[PBEsol] orthorhombic Au2 Cu1 Nb3 Zn6 (Cmmm), uniaxial strain ε = -2.4% along [010]: electronic density of states near the Fermi level (within about 0.4 eV) = 0.409 states/eV per atom, uniaxial normal stress (compression negative) = -2.066 GPa
[MACE-MPA-0 (machine-learned potential)] tetragonal Ag2 Hg1 S4 Sn1 (I-42m), uniaxial strain ε = +1% along [001]: lowest Γ-point phonon frequency excluding acoustic modes (imaginary reported as negative) = 31.43 1/cm
[optB88-vdW] monoclinic Br4 Hg1 In2 Pb1 (C2/m): electron effective mass = 0.33 mₑ
[HSE06] Pb2Si (I-4m2): calculated band gap = 0.0 eV
[HSE06] orthorhombic O4 Sn1 Sr2 (Cmce): calculated lowest direct band-gap energy E_dir = 4.813 eV; vs experimental value: optical gap 4.6 eV (roughly, at an unstated temperature, by optical absorption)
[PBEsol] rhombohedral S2 Sc3 (R-3m): resistivity–mean free path product in the basal plane = 22.75 10⁻¹⁶ Ω m², out-of-plane (c-axis) ρλ product = 18.26 10⁻¹⁶ Ω m², ν (Hill average) = 0.272, vL (polycrystal) = 6.612 km s⁻¹, polycrystalline transverse sound velocity = 3.702 km s⁻¹, Debye temperature from elastic wave velocities = 460.8 K
[PBEsol] rhombohedral Al2 H6 Ra1 (R3m): formation energy from the elements = 0.0 eV/atom
[SevenNet-l3i5 (machine-learned potential)] white tin (Sn), uniaxial strain ε = +0.5% along [100] (remark: without LO-TO splitting): highest optical phonon frequency at Γ = 105 1/cm; vs experimental value: unstrained Sn (beta-Sn, body-centred tetragonal, I41/amd): highest zone-centre phonon 125.1 cm⁻¹ (300 K, Raman scattering)
[SevenNet-l3i5 (machine-learned potential)] rhombohedral Ni1 Pt1 (R-3m), +0.5% (11-20) biaxial strain: volume = 14 Å^3/atom
[r2SCAN] orthorhombic Ir2 Nb3 Zr3 (Pmm2): formation energy from the elements = -0.5 eV/atom
[SevenNet-0 (machine-learned potential)] cubic Cu3 Nb1 (Pm-3m): GH = 46.78 GPa, Hill-averaged Young's modulus = 127.1 GPa, elastic constant C11 = 208.2 GPa, elastic constant C12 = 120.1 GPa, elastic constant C44 = 48.71 GPa, ν (Hill average) = 0.358
[PBEsol] tetragonal Al2 As4 Sn1 Zn1 (I-42m): lowest Γ-point phonon frequency excluding acoustic modes (imaginary reported as negative) = 74.29 1/cm
[PBEsol] rhombohedral Ti3 W4 (R3m) (remark: without LO-TO splitting): highest optical phonon frequency at Γ = 276 1/cm
[SevenNet-l3i5 (machine-learned potential)] tetragonal Mg1 Pd2 Zr1 (P4/mmm): bulk modulus B = 97 GPa
[PET-MAD-S 1.6 (machine-learned potential)] monoclinic Ba3 F3 N1 (P2_1/m): lowest Γ-point phonon frequency excluding acoustic modes (imaginary reported as negative) = 44.05 1/cm
[HSE06] tetragonal Ga1 Sr1 Zn3 (I4mm) (remark: without LO-TO splitting): highest optical phonon frequency at Γ = 176 1/cm
[LDA] tetragonal As1 Au3 Te4 (I-42m), (001) in-plane biaxial strain of +2.25%, no out-of-plane cell relaxation: electronic density of states near the Fermi level (within about 0.2 eV) = 0.536 states/eV per atom
[MACE-MPA-0 (machine-learned potential)] tetragonal Co1 Pd1 Sc2 (P4/mmm): bulk modulus B = 113 GPa
[HSE06] NaLiCdO2 (P3m1), +3% biaxial strain in the (11-20) plane: calculated band gap = 2.3 eV
[PBEsol] Ni3Zn2Al (Cmmm): electronic density of states near the Fermi level (within about 0.2 eV) = 0.425 states/eV per atom, GH = 70.48 GPa, Hill-averaged Young's modulus = 186.1 GPa, ν (Hill average) = 0.320, vL (polycrystal) = 5.773 km s⁻¹, polycrystalline transverse sound velocity = 2.969 km s⁻¹
[PET-OMAD-S+D3(BJ) (machine-learned potential)] trigonal Cd1 S3 Te1 Zn3 (P3m1): GH = 21.48 GPa, Hill-averaged Young's modulus = 58.15 GPa, elastic constant C11 = 90.40 GPa, elastic constant C12 = 51.68 GPa, elastic constant C13 = 45.57 GPa, elastic constant C33 = 134.3 GPa
[HSE06] tetragonal Cu1 S4 Sb1 Tl2 (I-42m) (remark: doubtful): calculated band gap = 0.6 eV
[r2SCAN] Na2CdSnSe4 (I-4): ε∞ (isotropic average) = 4.807, zero-frequency electronic refractive index (directional average) = 2.192
[PBEsol] tetragonal Ag1 Cd1 Rb1 Te2 (I-4m2): Debye temperature from elastic wave velocities = 124.0 K
[PET-OMat-S+D3(BJ) (machine-learned potential)] rhombohedral Al1 As4 Ga4 P1 (R3m): bulk modulus B = 70 GPa
[HSE06] rhombohedral Bi1 Lu1 O3 (R-3), under 2 GPa: calculated lowest direct band-gap energy E_dir = 3.645 eV
[SG4] tetragonal As4 Hg2 Si1 Sn1 (I-4), +2% (001) biaxial strain: E(ε) − E(0) = 4.290 meV/atom, mean in-plane stress (negative in compression) = 1.302 GPa
[PET-MAD-S 1.6 (machine-learned potential)] M-fergusonite LuNbO4, (001) in-plane biaxial strain of +2%, no out-of-plane cell relaxation: E(ε) − E(0) = 8.973 meV/atom, mean in-plane stress (negative in compression) = 5.711 GPa
[optB88-vdW] Ba4Pt2ZnCuSb4 (Imm2), -3% uniaxial strain along [001]: volume = 30 Å^3/atom
[HSE06] monoclinic Al2 As4 Ca3 (C2/c), -2.4% (010) biaxial strain: lowest Γ-point phonon frequency excluding acoustic modes (imaginary reported as negative) = 82.38 1/cm
[MACE-MPA-0 (machine-learned potential)] tetragonal ordered IrIn0.5Ga0.5 (P4/mmm): elastic constant C44 = 63.55 GPa, ν (Hill average) = 0.358, vL (polycrystal) = 4.428 km s⁻¹, polycrystalline transverse sound velocity = 2.082 km s⁻¹, Debye temperature from elastic wave velocities = 279.1 K
[r2SCAN] Ga2NAs (P-4m2), +1.5% shear strain between [110] and [001]: E(ε) − E(0) = 0.864 meV/atom, τ_shear = 1.133 GPa